Calculated properties

compound & space group & system & functional & V/N [Å3/atom] & measured \\
\hline
zircon-type HfSiO4 & - & - & LDA & 10.5 & volume = 10.73 Å³/atom (diffraction) \\
RhNiCu6 & P4/mmm & - & PET-OMat-S (machine-learned potential) & 12.0 & - \\
lonsdaleite-type Sn & - & biaxially strained by -1.5% in the (0001) plane & WC & 34.7 & unstrained Sn (I41/amd): volume = 27.06 Å³/atom (298 K, diffraction) \\
BiSbIn2O6 & Pmn21 & uniaxial [001] strain of +1% & PET-OMat-S (machine-learned potential) & 14.1 & - \\
Cd2SeTe & I-42d & under 1.5 GPa pressure & bond-order (force field) & 29.6 & - \\
ScZr4 & I4/m & - & TM & 23.0 & - \\
MgO2 & Pa-3 & -1.5% biaxial strain in the (001) plane & HSE06 & 9.2 & - \\
RbTlIn2Cl4 & P2/m & - & PBEsol & 32.1 & - \\